Within PET-OMAD-S (machine-learned potential), Hg₆S₃Te₂Se in P31m, trigonal is found to have an atomic volume of 28.9 Å3/atom.

Within PBEsol, Ba₂BiTaO₆ in Amm2, orthorhombic (started as Cm) is found to have an energy relative to the Amm2 phase of 0.00 meV/atom.

Within LDA, wurtzite CdTe in P63mc is found to have an atomic volume of 33.6 Å3/atom. As measured, CdTe (F-43m) has a volume of 34.01 Å³/atom (diffraction).

Within PET-OMat-S (machine-learned potential), BiFeTa₂O₈ in Cm, monoclinic is found to have a Voigt–Reuss–Hill shear modulus of 64.20 GPa and a Hill-averaged Young's modulus of 170.5 GPa.